First-principles data

BaZn2O3 [#71]; DFT (r2SCAN); static relative permittivity 24.3
NaBi2TaO6 [#146], +3% equibiaxial strain in (10-10), other strain components zero; DFT-PBEsol; static relative permittivity 29.0
zircon-type LuPO4, under 6 GPa pressure; DFT-PBEsol; static relative permittivity 8.6
Li5HF4 [R-3m], +3% biaxial strain in the (0001) plane; DFT-PBEsol; static relative permittivity 11.9
Ca2Sb2O7 [#12]; DFT (r2SCAN); static relative permittivity 9.3
K3H2F [#71], under 4.5 GPa pressure; SG4; static relative permittivity 5.6
Mg2AgAlSe4 [#121], (001) biaxial strain, ε = +0.8%; DFT-PBEsol; static relative permittivity 8.2
ordered Sc0.25Al0.75N [#160], (0001) biaxial strain, ε = +0.75%; DFT-PBEsol; static relative permittivity 10.2 [experiment: Sc0.25Al0.75N (alloy, wurtzite, P63mc): static permittivity = 22 (film, along c, 300 K, capacitance-voltage)]
KBaSrO6I [#146]; DFT-PBEsol; static relative permittivity 8.9
Al2CO [#115]; DFT-PBEsol (remark: doubtful); static relative permittivity 11.6
Cs4BeP2 [#166]; DFT-PBEsol; static relative permittivity 9.6
Sr2Lu2Cu2Se3S3 [#8], +1.5% uniaxial deformation along [010]; DFT-PBEsol (remark: doubtful); static relative permittivity 16.1
ordered ZnS0.75Se0.25 [#25]; r2SCAN+D4; static relative permittivity 8.7
CsNa2RhCl6 [#148], under 2 GPa pressure; DFT (r2SCAN); static relative permittivity 4.4
Rb2TeO2F4 [#12]; r2SCAN+D4; static relative permittivity 6.1
Cs2AsOF5 [I4mm]; DFT (r2SCAN); static relative permittivity 5.1
Cd2Zn2SeS3 [#5], constrained to the Mg2Zn2SeS3 lattice; DFT (r2SCAN); static relative permittivity 8.6
Cs3KAu2P2 [#6], constrained to the Cs3KAg2P2 lattice; DFT-PBEsol (remark: doubtful); static relative permittivity 14.1
ordered Mg0.4Zn0.6S [#44]; DFT (r2SCAN); static relative permittivity 7.6
RbMgTlF4 [#107], (001) biaxial strain, ε = +2.4%; DFT (r2SCAN); static relative permittivity 16.4
K2MgH3F [#71], (001) biaxial strain, ε = -1%; r2SCAN+D3(BJ); static relative permittivity 6.5
CaRhO6I [#149]; DFT (r2SCAN); static relative permittivity 9.3
Ca2CdTeO6 [R3]; DFT (r2SCAN); static relative permittivity 12.2
Fr2AsCl5 [#107], (001) biaxial strain, ε = +0.75%; DFT-PBEsol; static relative permittivity 7.0